First-principles data

[r2SCAN+D3(BJ)] Ag₂InBS₄ (I-4), +1% biaxial strain in the (001) plane: theoretical band gap Eg = 1.54 eV
[DFT-PBEsol] La₂AgAu (Amm2) (remark: doubtful): λe-ph = 0.431
[DFT (r2SCAN)] KYO₂ (P6₃/mmc): lowest ω_opt(Γ) (< 0 if imaginary) = 53.59 1/cm, average high-frequency dielectric constant = 3.342, isotropically averaged refractive index n(λ → ∞) = 1.828, extraordinary minus ordinary refractive index = -0.133
[SevenNet-0 (machine-learned potential)] Ba₂LaRuO₆ (R-3), +1.5% biaxial strain in the (0001) plane (remark: not the ground state): atomic volume = 16.4 Å³/atom [experiment: unstrained Ba2LaRuO6 (P-1): volume 15.59 Å³/atom (diffraction)]
[mBEEF] HfTiCN (P-6m2): N(E) within ~0.2 eV of EF = 0.301 states/eV per atom
[PET-MAD-S 1.6 (machine-learned potential)] BaCuGe (P6₃/mmc) (remark: without LO-TO splitting): highest phonon wavenumber at q = 0 (without LO–TO splitting) = 175 1/cm
[DFT (r2SCAN)] PbSiO₃ (Pm-3m): lowest ω_opt(Γ) (< 0 if imaginary) = 121.7 1/cm, average high-frequency dielectric constant = 5.436, isotropically averaged refractive index n(λ → ∞) = 2.332, extraordinary minus ordinary refractive index = 0.000 [experiment: PbSiO3 (alamosite, P2/c): size of the birefringence 0.021 (single crystal, at 589 nm); PbSiO3 (monoclinic): refractive index 1.961 (at 589 nm, anisotropic crystal)]
[DFT (r2SCAN)] MnReRh₄Al₆ (I4/mmm): ΔHf = -0.87 eV/atom
[DFT (r2SCAN)] Mg₂CoSn (P6₃/mmc), +1% uniaxial strain along [11-20]: N(E) within ~0.2 eV of EF = 0.563 states/eV per atom, energy difference ΔE with respect to the unstrained lattice = 0.819 meV per atom, uniaxial normal stress (compression negative) = 1.270 GPa
[DFT (r2SCAN)] ordered MgSe₀.₂Te₀.₈ (I-4m2), -2% biaxial strain in the (001) plane: (001) out-of-plane strain = 2.676 %
[DFT-PBEsol] Mg₂LaPt₂ (I4/mmm): lowest ω_opt(Γ) (< 0 if imaginary) = 74.76 1/cm, basal-plane resistivity due to electron-phonon scattering at 300 K = 16.11 μΩ-cm, c-axis electron-phonon resistivity at 300 K = 10.94 μΩ-cm, λe-ph = 0.293, electron mean free path at 300 K = 10.88 nm
[DFT-PBEsol] ordered AlAs₀.₅Sb₀.₅ (P-4m2), +2.4% biaxial strain in the (001) plane, other dimensions held (remark: without LO-TO splitting): highest phonon wavenumber at q = 0 (without LO–TO splitting) = 336 1/cm
[DFT (r2SCAN)] WAs₂ (C2/m) (remark: without LO-TO splitting): highest phonon wavenumber at q = 0 (without LO–TO splitting) = 292 1/cm
[DFT-PBEsol] Cs₃KH₃Br (Pmmm): ΔHf = -0.57 eV/atom
[HISS] RuCo₂GeSi₂ (P4mm): theoretical band gap Eg = 0.00 eV
[DFT-PBEsol] HfZrTiN₃ (P6₃mc): atomic volume = 10.9 Å³/atom
[rev-vdW-DF2] Rb2AgSb (Cmcm): atomic volume = 37.2 Å³/atom
[PET-OMat-S (machine-learned potential)] Zr₈FeNiCo₂ (P422): bulk modulus B0 = 112 GPa
[hybrid DFT (HSE06)] Mg₂CdO₃ (P-3m1), -1.6% biaxial strain in the (10-10) plane: theoretical band gap Eg = 3.57 eV
[DFT (r2SCAN)] Mg6ZrO8 (Fm-3m): ΔHf = -3.05 eV/atom
[DFT (r2SCAN)] B2Al2NP3 (C2): hole effective mass mh* harmonically averaged over directions = 0.328 m₀
[PET-MAD-S 1.6 (machine-learned potential)] AgGaSn₂ (P4/mmm): Hill-averaged shear modulus GH = 9.92 GPa, Hill-averaged Young's modulus = 27.99 GPa, c11 = 76.57 GPa, c12 = 46.69 GPa, c13 = 41.56 GPa, c33 = 60.08 GPa
[hybrid DFT (HSE06)] HfV₂SiC₄ (P3m1): theoretical band gap Eg = 0.00 eV
[DFT-PBEsol] SnGe2SiTe8 (P-4): lowest ω_opt(Γ) (< 0 if imaginary) = 11.32 1/cm